Computed values

formula, space group, method, remark, result, experiment
MgAu2SnO4, "Pnnm, No. 58", HSE06 hybrid DFT, -, calculated least direct gap 1.40 eV; calculated band gap with spin-orbit coupling 1.31 eV; density 9.29 g/cm³; energy above competing phases 30 meV/atom, -
Ca16La7AlSb8O48, "P1, No. 1", r²SCANh, -, calculated least direct gap 4.60 eV; density 5.12 g/cm³, -
KB4CN3, Cmcm, HSE06 hybrid DFT, -, calculated least direct gap 2.61 eV, -
BaTa2O6, Pmma, r2SCAN meta-GGA, -, calculated least direct gap 3.66 eV, "BaTa2O6 (tetragonal, P4/mbm): band gap 3.8 eV"
Bi2NiO6, "P42/mnm, No. 136", r²SCANh, -, calculated least direct gap 0.47 eV; density 8.53 g/cm³; energy above competing phases 42 meV/atom, -
B3AsP2, "Cmc21, No. 36", HSE06 hybrid DFT, -, calculated least direct gap 1.78 eV; calculated band gap with spin-orbit coupling 1.75 eV, -
Li4WO5, "P-1, No. 2", HSE06 hybrid DFT, -, calculated least direct gap 5.11 eV; calculated band gap with spin-orbit coupling 5.02 eV, "optical gap 4.12 eV (powder, absorption onset in UV-Vis diffuse reflectance)"
Cs2WNIBr4, "I4mm, No. 107", HSE06 hybrid DFT, -, calculated least direct gap 1.61 eV; calculated band gap with spin-orbit coupling 1.29 eV; density 4.31 g/cm³; energy above competing phases 94 meV/atom, -
Na2BiSbO6, R3, HSE06 hybrid DFT, -, calculated least direct gap 3.41 eV; calculated band gap with spin-orbit coupling 3.33 eV; density 5.73 g/cm³; energy above competing phases 3 meV/atom, -
Bi2O2Te, I4/mmm, HSE06 hybrid DFT, -, calculated least direct gap 1.71 eV; calculated band gap with spin-orbit coupling 0.06 eV; density 9.56 g/cm³; energy above competing phases 9 meV/atom, -
α-LiAlO2, "R-3m, No. 166", HSE06 hybrid DFT, -, calculated least direct gap 8.53 eV, -
Zr2N2Te, C2/c, HSE06 hybrid DFT, -, calculated least direct gap 1.63 eV; calculated band gap with spin-orbit coupling 1.45 eV, -
KLiY2Ge2S6, "P21/m, No. 11", r²SCAN+rVV10, -, calculated least direct gap 1.30 eV, -
PtHfO4, "Cmmm, No. 65", HSE06 hybrid DFT, -, calculated least direct gap 2.22 eV, -
GaAl4As3P2, Cmc21, HSE06 hybrid DFT, -, calculated least direct gap 2.53 eV; density 3.52 g/cm³; energy above competing phases 16 meV/atom, -
Fe2TaAl, "P4/mmm, No. 123", HSE06 hybrid DFT, -, calculated least direct gap 1.42 eV; calculated band gap with spin-orbit coupling 1.04 eV, -
BaSr(TeO3)2, "P21, No. 4", HSE06 hybrid DFT, -, calculated least direct gap 5.08 eV, -
Li2Mo3Se4, P1, HSE06 hybrid DFT, -, calculated least direct gap 2.10 eV; calculated band gap with spin-orbit coupling 2.02 eV, -
Tl4Sn3O12, "P-1, No. 2", HSE06 hybrid DFT, -, calculated least direct gap 1.28 eV, -
KCuZrTeSe2, "P21/m, No. 11", HSE06 hybrid DFT, -, calculated least direct gap 0.39 eV; calculated band gap with spin-orbit coupling 0.28 eV, -
NaPrTe2, I41/amd, HSE06 hybrid DFT, 4f levels left out, calculated least direct gap 1.59 eV; calculated band gap with spin-orbit coupling 1.31 eV, -
BiCuOI2, "R3m, No. 160", HSE06+D3, -, calculated least direct gap 1.66 eV; calculated band gap with spin-orbit coupling 0.76 eV; density 7.33 g/cm³; energy above competing phases 87 meV/atom, -
Cd3Zn7Al4Se15, "P1, No. 1", HSE06 hybrid DFT, -, calculated least direct gap 2.88 eV, -
KBa2O(PO4), "I4/mcm, No. 140", HSE06 hybrid DFT, -, calculated least direct gap 4.49 eV; calculated band gap with spin-orbit coupling 4.47 eV, -
CaLu2O4, "Fd-3m, No. 227", HSE06 hybrid DFT, -, calculated least direct gap 5.53 eV, -
Zn7Al22O40, C2, HSE06 hybrid DFT, -, calculated least direct gap 5.78 eV, -
alpha-GeS, -, r2SCAN meta-GGA, -, calculated least direct gap 1.36 eV; calculated band gap with spin-orbit coupling 1.35 eV, "smallest direct gap 1.7 eV (single crystal, 20 K, photoreflectance), band gap 1.6 eV"
CsDyO2, P63/mmc, HSE06 hybrid DFT, 4f levels left out, calculated least direct gap 4.43 eV; calculated band gap with spin-orbit coupling 4.16 eV, -
Ge2WO2F6, "Pc, No. 7", HSE06 hybrid DFT, -, calculated least direct gap 4.22 eV; calculated band gap with spin-orbit coupling 4.17 eV, -
Zn3(BO3)F3, "P63/m, No. 176", HSE06 hybrid DFT, -, calculated least direct gap 5.38 eV, -
RbHf2N3, "I4/mmm, No. 139", HSE06 hybrid DFT, -, calculated least direct gap 2.39 eV; calculated band gap with spin-orbit coupling 2.28 eV, -
BaSr3In2O6Cl2, "Pm, No. 6", HSE06 hybrid DFT, -, calculated least direct gap 3.16 eV; calculated band gap with spin-orbit coupling 3.08 eV, -